{"formula": "2H-CuO₂Sc(112̄0) surface", "sg": "P6₃/mmc", "case": "8.0 Å thick film", "xc": "PBEsol", "electron affinity [eV]": 2.10}
{"formula": "vacancy-ordered double perovskite Cl₆Cs₂Sn(111) surface", "case": "11.9 Å thick film", "xc": "HSE06@PBE", "calculated smallest direct gap [eV]": 4.176, "measured": "bulk Cl6Cs2Sn (Fm-3m): optical gap = 4.89 eV (powder, diffuse reflectance)"}
{"formula": "Al₂Pd(111) surface", "sg": "Fm3̄m", "case": "6.9 Å thick film", "xc": "PBEsol", "remark": "doubtful: it includes the strain energy of another functional's geometry", "surface energy [J/m²]": 1.26}
{"formula": "AuCuNa₆O₄", "sg": "Cmmm", "case": "neutral sodium vacancy defect (Vac_Na) (site 3 of 4), 48-atom simulation cell", "xc": "r2SCAN", "net spin moment of the cell [μB]": 1, "largest spin moment on one atom [μB]": 0.146}
{"formula": "fcc Co(111) surface", "case": "4.0 Å thick film", "xc": "PBEsol", "density of states at the Fermi level [states/eV per atom]": 0.738, "spin polarisation near the Fermi level [%]": -58.72, "largest spin moment on one atom [μB]": 1.662}
{"formula": "Rh₃Ti₂Zn₃", "sg": "Fmmm", "xc": "LAK", "remark": "doubtful: it includes the strain energy of another functional's geometry", "energy of mixing from TiRh3 and TiZn3 in the Pm-3m structure [meV/atom]": -144.2}
{"formula": "rock salt HfN", "case": "oxygen replacing nitrogen (O_N), 1 in every 27 substituted", "xc": "SevenNet-l3i5 (machine-learned potential)", "substitution energy [eV]": -1.16}
{"formula": "CdS₂Se₂Zn₃", "sg": "Cmm2", "case": "neutral zinc antisite on the cadmium site (Zn_Cd), 32-atom simulation cell, with respect to the elemental phases", "xc": "MACE-MPA-0 (machine-learned potential)", "formation energy [eV]": -0.28}
{"formula": "paraelectric ISSb", "case": "neutral antimony antisite on the sulfur site (Sb_S), 24-atom simulation cell, with respect to the elemental phases", "xc": "rev-vdW-DF2", "formation energy [eV]": 1.78}
{"formula": "H₄LiNa₃", "sg": "Pm3̄m", "xc": "r2SCAN", "volume [Å³ per atom]": 12.5}
{"formula": "CN₂Ta₃", "sg": "P6̄m2", "case": "neutral hydrogen interstitial (Hᵢ), 24-atom simulation cell", "xc": "PBE", "largest shift of a host atom [Å]": 0.047}
{"formula": "As₂Pd₂Sr", "sg": "I4/mmm", "case": "barium replacing strontium (Ba_Sr), 1 in every 5 substituted", "xc": "PBEsol", "density of states within about 0.4 eV of the Fermi level [states/eV per atom]": 0.435}
{"formula": "Co₂S₆Ta₉", "sg": "P6̄2m", "xc": "PBE", "volume [Å³ per atom]": 18.0}
{"formula": "CoFe₂Rh(001) surface", "sg": "Cmcm", "case": "4.1 Å thick film", "xc": "PBE", "mean distance to the nearest neighbour [Å]": 2.409, "distance between the film's outermost nuclei [Å]": 2.084, "shortest distance between two atoms [Å]": 2.379}
{"formula": "Bi2Te3", "sg": "R-3m", "case": "sheet, 2 layers", "xc": "HSE06@PBE", "ionization potential [eV]": 5.08, "measured": "Bi2Te3 (R-3m): ionisation energy = 5.3 eV (photoemission threshold)"}
{"formula": "wurtzite MgTe(101̄0) surface", "case": "15.8 Å thick film", "xc": "r2SCAN", "surface energy [J/m²]": 0.35}
{"formula": "Pt2GeSi", "sg": "Pm", "case": "Sb substituting for Ge (site 3 of 4), 25% Sb", "xc": "TPSS", "density of states within about 0.4 eV of the Fermi level [states/eV per atom]": 0.301}
{"formula": "AgGeLi₂(0001) surface", "sg": "R3̄m", "case": "14.4 Å thick film", "xc": "PBE", "work function [eV]": 2.78}
{"formula": "MoN₂Zr", "sg": "P6̄m2", "xc": "PW91", "density of states within about 0.4 eV of the Fermi level [states/eV per atom]": 0.286}
{"formula": "Br₃ClF₂V₂", "case": "two-dimensional (2D) nanosheet", "xc": "HSE03", "largest spin moment on one atom [μB]": 1.566}
{"formula": "AlGaP₂", "sg": "P4̄m2", "xc": "GFN1-xTB (tight binding)", "energy of mixing from AlP and GaP in the F-43m structure [meV/atom]": -46.37}
{"formula": "MoSe₄Ta", "sg": "Cm", "case": "two-dimensional (2D) nanosheet, 2-layer-thick film", "xc": "r2SCAN+rVV10", "cleavage energy [J/m²]": 0.42}
{"formula": "CdMgTe₂", "sg": "P3m1", "xc": "PBEsol", "remark": "doubtful: it includes the strain energy of another functional's geometry", "formation energy [eV per atom]": -0.59}
{"formula": "MgO", "sg": "Fm3̄m", "case": "fluorine replacing oxygen (F_O), 1 in every 16 substituted", "xc": "SevenNet-0 (machine-learned potential)", "substitution energy [eV]": 1.63}